Zn13Mg in No. 226 by SevenNet-l3i5 (machine-learned potential) => bulk modulus 68 GPa
PbNa2O2 in No. 19 by MACE-MPA-0 (machine-learned potential) => volume 17.9 Å³/atom
GeSb2Te4 in No. 166, +0.5% isotropic strain within the (10-10) plane by PET-OMAD-S (machine-learned potential) => volume 28.9 Å³/atom
ZrSSe, 2D sheet, in the unit cell of TiSSe by optB88-vdW => density of states within about 0.2 eV of the Fermi level 0.269 states/eV per atom
Pb5C3Ge2 in No. 156, at a pressure of 3 GPa by MACE-MPA-0 (machine-learned potential) => volume 22.3 Å³/atom
BiBr3 in No. 14 by PBE+D3(BJ) => volume 35.7 Å³/atom [measured: volume = 33.01 Å³/atom (diffraction)]
GaMn2B in No. 31 by DFT-PBEsol => lattice constant a 2.849 Å, lattice constant b 6.452 Å, lattice constant c 4.750 Å, density 7.242 g/cm³, mean distance to the nearest neighbour 2.108 Å
Hg3Mn in No. 123 by PET-OMat-S (machine-learned potential) => volume 21.5 Å³/atom
LaB6 in No. 221 by DFT-r2SCAN => calculated band gap 0.00 eV
ScSbSeTe2, 2D sheet, +4% equibiaxial in-plane strain by SevenNet-0 (machine-learned potential) => energy relative to the unstrained cell 16.32 meV/atom, mean in-plane stress, positive in tension 2.036 N/m
Al3GaMg2O8 in No. 8, +0.75% [010] uniaxial strain by PBE0@PBE => calculated band gap 5.82 eV
Cd2BaSb2 in No. 164 by DFT-PBE => elastic constant C44 7.40 GPa, Poisson's ratio (Hill average) 0.342, longitudinal speed of sound in a polycrystal 3.152 km/s, transverse speed of sound in a polycrystal 1.545 km/s, elastic Debye temperature 161.5 K
Al3Gd2Ge4 in No. 64 by PBE+U => formation energy -0.43 eV/atom
AlCu3 in No. 164, at a pressure of 2 GPa by DFT (LDA) => volume 11.6 Å³/atom
A15 GaMo3 by DFT-PBE => volume 15.3 Å³/atom [measured: volume = 15.11 Å³/atom (300 K, diffraction)]
W3MoO12 in Cm, at 5 GPa by DFT-r2SCAN (remark: doubtful) => calculated band gap 1.45 eV
GeBi2Sb2Te7 in No. 164, +1.5% [11-20] uniaxial strain by DFT (LDA) => volume 31.2 Å³/atom
anti-CdI2-type Ag2F by DFT-PBE => formation energy -0.70 eV/atom [measured: formation enthalpy = -212 kJ/mol, or -0.732 eV/atom]
1T-SnSSe by DFT (LDA) => calculated band gap 0.58 eV [measured: SnSSe (alloy, P-3m1): band gap = 1.59 eV (nanostructure, diffuse reflectance)]
Bi3SbSe2Te4, sheet, +1.5% biaxial strain in its plane by PBE0@PBE (remark: doubtful) => ionization potential 6.35 eV
V5Bi4Sb5 in P4/n by DFT-PBE => lattice constant a 8.595 Å, lattice constant c 8.268 Å
SnCs4GeBr12 in No. 166 by SevenNet-0 (machine-learned potential) => bulk modulus 8 GPa
AlGaSb2 in No. 160 by PET-MAD-S 1.6 (machine-learned potential) => lowest optical phonon at the zone centre (negative if imaginary) 45.37 cm⁻¹
WNbTe4, 2D sheet, +2% equibiaxial in-plane strain by DFT-r2SCAN (remark: doubtful: the average over energy may be far from the value at the Fermi level itself, and can even change the other way) => density of states within about 0.2 eV of the Fermi level 0.575 states/eV per atom
PbZnCdO4 in No. 51 by DFT-PBE => lowest optical phonon at the zone centre (negative if imaginary) 47.90 cm⁻¹
W2Ti2CN in No. 119 by PET-OMat-S (machine-learned potential) => formation energy -0.53 eV/atom
Sb2Se3, 2D sheet, in the unit cell of Sb2S3 by DFT-PBEsol => ionization potential 4.94 eV
Fe2CoNi in P4/mmm, at 5 GPa by DFT-PBEsol (remark: doubtful) => magnetic moment 1.92 μB/atom
AlGa2AsSb2 in No. 156, +0.5% isotropic strain within the (0001) plane by DFT-PBEsol (remark: without LO-TO splitting) => highest zone-center phonon 350 cm-1
E-phase NiTiSi, +2% isotropic strain within the (001) plane by PET-OMAD-S (machine-learned potential) => energy relative to the unstrained cell 9.644 meV/atom, mean in-plane stress, positive in tension 5.835 GPa
ZnSnO2 in I4mm by PBEsol+D3(BJ) => hole mass (harmonic mean over directions) 0.543 m_e
NbTaSb2 in No. 44 by PET-MAD-S 1.6 (machine-learned potential) (remark: without LO-TO splitting) => highest zone-center phonon 238 cm-1